Simulation summary

According to DFT-PBE, N substituting for S (site 3 of 7) in CdS (R3m) (4.76% N) has a unit cell dimension a of 4.171 Å, a length of lattice vector c of 71.36 Å, a doped-site bond distance d_avg, averaged over the 4 nearest neighbours of 2.216 Å and a volume change per atom of -2.095 %.
At the DFT (LDA) level, the (10-10) surface of wurtzite AlN (P63mc) (8.0 Å film) shows a mean nearest-neighbor separation of 1.813 Å, an extent of the slab's atomic coordinates along the surface normal of 6.149 Å and a minimum distance between any two atoms of 1.761 Å.
At the PET-MAD-S 1.6 (machine-learned potential) level, the (110) surface of LiIn (Pm-3m) (18.9 Å film) shows a specific surface energy of 0.51 J/m².
According to DFT-PBEsol, S2SeZn3 (P21, #4) has a calculated maximum gap around the Fermi energy of 1.760 eV and a calculated gap between the highest occupied and lowest unoccupied levels of 1.760 eV.
According to RPBE, Cu2HfP2 (P-3m1, #164) (remark: doubtful: it includes the strain energy of another functional's geometry) has a formation energy from the elements of -0.58 eV atom⁻¹.
At the DFT (LDA) level, the AsGaInN(11-20) surface (R3m, #160) (7.4 Å slab) shows a calculated min. direct gap of 0.610 eV.
At the DFT-PBEsol level, the MoSi2-type Al2Fe(001) surface (12.7 Å slab) (remark: doubtful) shows a calculated band-gap energy of 0.00 eV.
According to DFT (LDA), substitutional Ga on the Cd site (GaCd) (site 1 of 3) in CdSSeZn (P3m1, #156) (1 of 9 replaced) (remark: doubtful) has a doped-site bond distance d_avg, averaged over the 4 nearest neighbours of 2.390 Å.
At the HSE06@PBE level, the NbO5Ta(010) surface (P21/m, #11) (3.8 Å slab) shows an ionization energy of 7.93 eV.
According to rev-vdW-DF2, the (100) surface of TaNbN2 (Imm2) (7.3 Å film) has a work function φ of 4.48 eV.
At the DFT-PBE level, Ga3AlAs3Sb (P3m1) shows a unit cell dimension a of 4.141 Å, a length of lattice vector c of 13.66 Å, a D_calc of 4.769 g/cm3, a mean nearest-neighbor separation of 2.522 Å and a minimum distance between any two atoms of 2.497 Å.
At the DFT (LDA) level, IrNiSi4 (C2/m, #12) shows a density of electronic states g(E) within roughly 0.4 eV on either side of the Fermi level of 0.244 states/eV per atom.
At the DFT-PBEsol level, La3Pb7 (Cmmm, #65) shows a mean atomic volume of 29.5 Å³/atom.
At the DFT (LDA) level, the Al2CS(11-20) surface (R3m, #160) (10.4 Å slab) (remark: doubtful: it includes the strain energy of another functional's geometry) shows a specific surface energy of 1.41 J/m².
At the DFT (LDA) level, Ba3Co4O12Sr (Pm, #6) shows a density of electronic states g(E) within roughly 0.4 eV on either side of the Fermi level of 0.478 states/eV per atom, a spin polarisation near the Fermi level of -64.27 % and a maximum spin magnetic moment on a single atom of 0.792 Bohr magnetons.
According to DFT (LDA), substitutional As on the Si site (AsSi) in Co3NiSi8 (Pm-3m, #221) (6.25% As-doped) has a density of electronic states g(E) within roughly 0.4 eV on either side of the Fermi level of 0.243 states/eV per atom.
According to DFT-PBE, the (010) surface of TiW (Cmmm) (11.4 Å film) has a mean nearest-neighbor separation of 2.704 Å, an extent of the slab's atomic coordinates along the surface normal of 9.210 Å and a minimum distance between any two atoms of 2.641 Å.
At the DFT-r2SCAN level, a neutral O vacancy (VO) (site 2 of 4) in HfMg4O8Ti (P2221, #17) (simulation box of 28 atoms) shows an average displacement of first-nearest-neighbor atoms away from the defect site of 0.012 Å and a maximum host-atom displacement of 0.055 Å.
According to WC, the C2Si(11-20) surface (P-3m1, #164) (5.8 Å slab) has a work function φ of 4.62 eV.
According to DFT-PBE, the O5Ta2(010) surface (Cmmm, #65) (6.5 Å slab) has an ionization energy of 5.32 eV.
According to DFT-PBE, the cubic InP(110) surface (F-43m, #216) (12.5 Å slab) has a CBM depth below vacuum of 4.04 eV. Measurements on the (110) surface of InP (F-43m) find an electron affinity of 4.4 eV ((110) face, derived from the photoelectric threshold).
At the DFT-PBE level, an isolated sheet of 2H-MoTe2 (3 monolayers) shows an ionization energy of 4.78 eV. Experimentally, MoTe2 (P63/mmc) has an ionisation energy of 4.9 eV ((0001) face, photoemission).
According to SevenNet-0 (machine-learned potential), Nb2O8TaW (Cmm2, #35) (remark: doubtful: it relaxed to a cell whose proportions differ from the given one's by over 8%) has a mean atomic volume of 12.4 Å³/atom.
According to DFT-PBE, substitutional N on the O site (NO) (next to 1 Mg and 3 Zn) in MgO2Zn (P3m1, #156) (5.56% N doping, +2.4% biaxial strain in the (0001) plane) has a total magnetization of the cell of 1 Bohr magnetons and a maximum spin magnetic moment on a single atom of 0.450 Bohr magnetons.